DFT results

We ran r²SCAN+rVV10 on LaGeBi in Cmcm, #63 and found that its bulk modulus K is 64 GPa.
When IrSrSi3 in I4mm, #107 is calculated with r²SCAN, the bulk modulus K is 112 GPa.
When Sm2As4O9 in P-1, #2 is calculated with r²SCAN, the bulk modulus K is 38 GPa.
When Pr2O2CN2 in P-3m1, #164 is calculated with r²SCAN, the bulk modulus K is 113 GPa.
When Ba5Ge3F in I4/mcm is calculated with r²SCAN, the bulk modulus K is 30 GPa.
We ran r²SCAN on Y3MgRhPt2Zn2 in Amm2 and found that its bulk modulus K is 101 GPa.
When VSrRbS4 in P21/m, #11 is calculated with r²SCAN+rVV10, the bulk modulus K is 21 GPa.
When beta-NbH is calculated with r²SCAN, the bulk modulus K is 189 GPa.
When W3FeB3 in Cmcm is calculated with r²SCAN, the bulk modulus K is 337 GPa.
We ran r²SCAN on Cu4MgSc2Y in R-3m, #166 and found that its bulk modulus K is 77 GPa.
We ran r²SCAN on Y2PdSi3 in Fmmm and found that its bulk modulus K is 109 GPa.
When La4PTe3 in I4/mmm, #139 is calculated with r²SCAN+rVV10, the bulk modulus K is 63 GPa.
When InRh2Mg in Fm-3m, #225 is calculated with r²SCAN, the bulk modulus K is 155 GPa.
We ran r²SCAN on BaZnSe2O6 in P21/c, #14 and found that its bulk modulus K is 31 GPa.
We ran r²SCAN on MnLaSbO in P4/nmm, #129 and found that its bulk modulus K is 65 GPa.
When In2Cu2PdIrTi2 in P-4m2, #115 is calculated with r²SCAN, the bulk modulus K is 158 GPa.
We ran r²SCAN+U on UCoBa2O6 in Fm-3m, #225 and found that its bulk modulus K is 122 GPa.
When Al3Cu5 in Cmmm, #65 is calculated with r²SCAN, the bulk modulus K is 144 GPa.
We ran r²SCAN+U on MnF2 in Pbcn and found that its bulk modulus K is 81 GPa. In the lab, MnF2 (P42/mnm) shows a bulk modulus of 88.3 GPa (single crystal, Voigt-Reuss-Hill average of measured single-crystal constants).
We ran r²SCAN on RuMgSc2 in P4/mmm, #123 and found that its bulk modulus K is 74 GPa.
We ran r²SCAN+rVV10 on CeRbS2 in R-3m, #166 and found that its bulk modulus K is 43 GPa.
We ran r²SCAN+U on MoTa2O6 in P42/mnm, #136 and found that its bulk modulus K is 226 GPa.
When ScBiS2 in R-3m, #166 is calculated with r²SCAN, the bulk modulus K is 66 GPa.
When PbV2O10P2 in P21/c, #14 is calculated with r²SCAN+U, the bulk modulus K is 80 GPa.
When Sc6PTe3S2 in C2/m is calculated with r²SCAN, the bulk modulus K is 83 GPa.
When WYN2 in Pnma, #62 is calculated with r²SCAN, the bulk modulus K is 242 GPa.
We ran r²SCAN+U on NiV3P6O24 in P1, #1 and found that its bulk modulus K is 63 GPa.
We ran r²SCAN+rVV10 on TiMnTe4 in P-3m1, #164 and found that its bulk modulus K is 31 GPa.
We ran r²SCAN on Zn15Mg2Ca2 in R-3m, #166 and found that its bulk modulus K is 72 GPa.
We ran r²SCAN on TiIn2O5 in Pnma, #62 and found that its bulk modulus K is 183 GPa.
When MgRh4Sn3 in I4/mmm is calculated with r²SCAN, the bulk modulus K is 159 GPa.
When La2CF in R-3m, #166 is calculated with r²SCAN, the bulk modulus K is 80 GPa.